Simulation summary

compound, space group, theory, remark, volume [Å³ per atom], experiment
Ba2TiSnSe6, #225, DFT-LDA, -, 26.4, -
Sc3Ni2Zn, #123, HSE06 hybrid DFT, -, 16.7, -
ordered Ta0.75Nb0.25Se2, #166, r2SCAN+D3(BJ), -, 22.5, -
cadmium diarsenide, #98, PET-OMat-S (machine-learned potential), -, 26.6, -
BaPbGa2Al2Se8, #89, MS0, -, 28.2, -
SrSnBr6, #225, r2SCAN meta-GGA, -, 44.9, -
As2SiO5, #36, DFT (PBEsol), doubtful, 13.8, -
KErTe2, #166, DFT (PBEsol), -, 34.2, volume 34.06 Å³/atom (diffraction)
BaCdCu2Zn, I-4m2, BEEF-vdW, -, 23.3, -
MgY3C, #221, DFT (PBEsol), -, 24.0, -
CsCdP, #187, PBEsol+D3(BJ), -, 29.9, -
TiCu4Al3, I4/mmm, PET-OMat-S (machine-learned potential), -, 13.6, -